LaZnSbN (No. 160)
functional: MACE-MPA-0 (machine-learned potential)
remark: without LO-TO splitting
highest optical phonon frequency at Γ: 481 cm^-1

Sr₂PtPd₃ (No. 166), -0.8% (101̄0) biaxial strain
functional: DFT-r2SCAN
remark: without LO-TO splitting
highest optical phonon frequency at Γ: 215 cm^-1

C15 NbCr₂ (No. 227), +1.5% (001) biaxial strain
functional: DFT-r2SCAN
remark: without LO-TO splitting
highest optical phonon frequency at Γ: 402 cm^-1

HfCoAl₅ (No. 123)
functional: DFT-PBEsol
remark: without LO-TO splitting
highest optical phonon frequency at Γ: 397 cm^-1

BaTiN₂ (No. 129)
functional: WC
remark: without LO-TO splitting
highest optical phonon frequency at Γ: 784 cm^-1

V3PdN (Pm-3m)
functional: DFT-HSE06
remark: without LO-TO splitting
highest optical phonon frequency at Γ: 745 cm^-1

ScAuIn (F-43m)
functional: DFT (LDA)
remark: without LO-TO splitting
highest optical phonon frequency at Γ: 201 cm^-1

Cs2CaH2F2 (I4/mmm)
functional: PBE0+SOC
remark: without LO-TO splitting
highest optical phonon frequency at Γ: 904 cm^-1

Ge2CdS2Te (P3m1)
functional: PET-OMAD-S (machine-learned potential)
remark: without LO-TO splitting
highest optical phonon frequency at Γ: 229 cm^-1

4Hb-TaS₂
functional: rVV10
remark: without LO-TO splitting
highest optical phonon frequency at Γ: 376 cm^-1
measured: TaS2 (2H, P63/mmc): highest zone-centre phonon 400 cm⁻¹ (Raman spectroscopy)

Be5STe4 (R3m)
functional: DFT-r2SCAN
remark: without LO-TO splitting
highest optical phonon frequency at Γ: 586 cm^-1

YAuSe₂ (No. 166)
functional: PET-OMat-S (machine-learned potential)
remark: without LO-TO splitting
highest optical phonon frequency at Γ: 241 cm^-1

BeCuAgGeS₄ (No. 82)
functional: DFT-r2SCAN
remark: without LO-TO splitting
highest optical phonon frequency at Γ: 533 cm^-1

TaTiRu₃Co₃ (No. 99)
functional: SevenNet-0 (machine-learned potential)
remark: without LO-TO splitting
highest optical phonon frequency at Γ: 217 cm^-1

PdPt₂Bi₂ (No. 166), +1% (0001) biaxial strain
functional: DFT-PBEsol
remark: without LO-TO splitting
highest optical phonon frequency at Γ: 170 cm^-1

AgCuMgSiTe₄ (No. 82), using the AgCuCdSiTe₄ cell parameters
functional: DFT-r2SCAN
remark: without LO-TO splitting
highest optical phonon frequency at Γ: 346 cm^-1

Au2CuSbS4 (I-42m)
functional: PET-OMAD-S (machine-learned potential)
remark: without LO-TO splitting
highest optical phonon frequency at Γ: 287 cm^-1

HfPd2O6 (P-31m)
functional: vdW-DF-cx
remark: without LO-TO splitting
highest optical phonon frequency at Γ: 727 cm^-1

Ti₃NbCN₃ (No. 25)
functional: SevenNet-l3i5 (machine-learned potential)
remark: without LO-TO splitting
highest optical phonon frequency at Γ: 651 cm^-1

Ti₂AuNiAl₂ (No. 187)
functional: DFT-PBEsol
remark: without LO-TO splitting
highest optical phonon frequency at Γ: 360 cm^-1

Ta₃Zr₂CN₄ (No. 156)
functional: SevenNet-l3i5 (machine-learned potential)
remark: without LO-TO splitting
highest optical phonon frequency at Γ: 704 cm^-1

Zr4InN2S (P-6m2)
functional: DFT-PBEsol
remark: without LO-TO splitting
highest optical phonon frequency at Γ: 533 cm^-1

Ti₂ZnGe₃ (No. 38), +1% (100) biaxial strain
functional: DFT-r2SCAN
remark: without LO-TO splitting
highest optical phonon frequency at Γ: 305 cm^-1

ZrMoS2Te2 (P3m1)
functional: rev-vdW-DF2
remark: without LO-TO splitting
highest optical phonon frequency at Γ: 367 cm^-1

MgAg₂SnSe₄ (No. 82)
functional: DFT-PBEsol
remark: without LO-TO splitting
highest optical phonon frequency at Γ: 273 cm^-1

RbTaSBr₄ (No. 5)
functional: HSE06+D3
remark: doubtful: it relaxed to a cell whose proportions differ from the given one's by over 8%; without LO-TO splitting
highest optical phonon frequency at Γ: 523 cm^-1

VMo₂ (No. 63)
functional: DFT-PBEsol
remark: without LO-TO splitting
highest optical phonon frequency at Γ: 300 cm^-1

InAl₄NAs₄ (No. 160)
functional: GFN1-xTB (tight binding)
remark: without LO-TO splitting
highest optical phonon frequency at Γ: 567 cm^-1

ordered Sn₀.₁₂₅Ge₀.₁₂₅Si₀.₇₅ (No. 25), 4 GPa
functional: DFT (LDA)
remark: without LO-TO splitting
highest optical phonon frequency at Γ: 502 cm^-1

rutile HfO₂
functional: DFT-r2SCAN
remark: without LO-TO splitting
highest optical phonon frequency at Γ: 813 cm^-1
measured: HfO2 (monoclinic, P21/c): highest zone-centre phonon 774 cm⁻¹ (highest Raman-active mode, Raman spectroscopy)

InBiTa2O8 (P-1), +1.6% biaxial strain in the (001) plane
functional: DFT-HSE06
remark: without LO-TO splitting
highest optical phonon frequency at Γ: 891 cm^-1

ordered KBr₀.₂I₀.₈ (No. 139)
functional: PET-MAD-S 1.6 (machine-learned potential)
remark: without LO-TO splitting
highest optical phonon frequency at Γ: 139 cm^-1